First-principles data

Q: What does HSE06 give for Tl2CdGeTe4 (space group I-42m)?
A: The calculated band gap is 0.94 eV.

Task: estimate the PBEsol+DMFT at 600 K with a fixed double counting result for TiVMn (space group Imma) (double counting: fixed, kelvin: 600).
Answer: magnetic ions' share of the states at the poorer edge of the gap by DMFT, taken as 0 if there is no gap or a wide band sets it 0.0 % and mean lasting moment of the Mn atoms by DMFT 0.1 μB

Task: estimate the HSEsol result for KZnAs (space group P63/mmc).
Answer: magnetic moment 0.00 μB/atom

Task: estimate the rev-vdW-DF2 result for Rb2GeBr6 (space group Fm-3m).
Answer: calculated band gap 0.37 eV

Task: estimate the HSEsol result for CsNaPdAs2 (space group Cmcm).
Answer: formation energy -0.61 eV/atom

Task: estimate the r2SCAN result for KCuCd3S4 (space group Cm).
Answer: formation energy -0.80 eV/atom

Experiment gives BiOF (P4/nmm) a volume of 14.66 Å³/atom (diffraction).
Task: estimate the r2SCAN result for zavaritskite (BiOF).
Answer: volume 14.5 Å³/atom

Q: What does r2SCAN+U give for PbMnO3 (space group R3)?
A: The density is 7.77 g/cm³.

Task: estimate the r2SCAN result for CoFeO3 (space group R3c).
Answer: formation energy -1.45 eV/atom

Task: estimate the r2SCAN+D4 result for PSF3 (space group P21/c).
Answer: volume 18.3 Å³/atom

Task: estimate the r2SCAN result for La3Au3Bi4 (space group I-43d).
Answer: volume 28.1 Å³/atom

Q: What does r2SCAN give for MgNb2N4 (space group I41md)?
A: The volume is 12.4 Å³/atom.

Task: estimate the rev-vdW-DF2 result for Pd3S4Cl2 (space group C2/m).
Answer: formation energy -0.36 eV/atom

Q: What does r2SCAN give for Li2Y3CuGe3 (space group R3m)?
A: The magnetic moment is 0.00 μB/atom.

Q: What does r2SCAN give for Li11Sr2N5 (space group Cmmm)?
A: The volume is 13.2 Å³/atom.

Q: What does r2SCANh give for Hf7Sn3O20 (space group Pc)?
A: The calculated band gap is 4.62 eV.

Task: estimate the PBE result for LiBa (space group Cmcm).
Answer: volume 44.9 Å³/atom

Task: estimate the r2SCAN result for EuSnF7 (space group P21).
Answer: largest atomic moment 5.86 μB, magnetisation 0.50 T and lead of parallel spins over the best other order 0.0 meV per magnetic atom

Q: What does r2SCAN give for NaMn2CuAs2 (space group I41md)?
A: The largest altermagnetic splitting is 0.49 eV, the mean altermagnetic splitting is 0.130 eV and the lead of the best altermagnetic order over the best other is 5.1 meV per magnetic atom.

Task: estimate the r2SCAN+rVV10 result for Mn3Cr2S8 (space group Imm2).
Answer: density 3.61 g/cm³, energy above competing phases 21 meV/atom, cohesive energy 4.21 eV/atom and states at Fermi level 0.03 per eV per atom

Q: What does r2SCAN give for CuCr2Se3Br (space group R-3m)?
A: The formation energy is -0.73 eV/atom.

Q: What does r2SCAN give for PdCrF6 (space group P-1)?
A: The volume is 12.0 Å³/atom.

Q: What does r2SCAN+rVV10 give for RbPt2S3 (space group R-3m)?
A: The volume is 23.8 Å³/atom.

Q: What does r2SCAN+rVV10 give for Cs4KAgAs2 (space group P63/mmc)?
A: The density is 4.16 g/cm³, the energy above competing phases is 55 meV/atom and the cohesive energy is 2.10 eV/atom.

Task: estimate the PBE result for La3V4O12 (space group Pmm2).
Answer: shear modulus 84 GPa and Young's modulus 219 GPa

Task: estimate the PBE0 result for CsK2BO3 (space group Pmmn).
Answer: band gap by PBE0 5.19 eV

Task: estimate the PBE result for Rh2P (space group Fm-3m).
Answer: formation energy -0.77 eV/atom

Q: What does r2SCAN give for CrFeAlB2 (space group Cmcm)?
A: The volume is 9.2 Å³/atom.

Task: estimate the HSE06 result for Pt3BrCl5 (space group Cm).
Answer: calculated least direct gap 2.46 eV

Q: What does PBE give for NaSrSb (space group P-62m)?
A: The calculated least direct gap is 0.95 eV.

When FeOCl (Pmmn) is measured, the volume is 16.47 Å³/atom (diffraction).
Q: What does PBE give for FeOCl (space group Pmmn)?
A: The volume is 18.5 Å³/atom.

Task: estimate the LDA result for MnBe3 (space group Pm-3m).
Answer: magnetic moment 0.18 μB/atom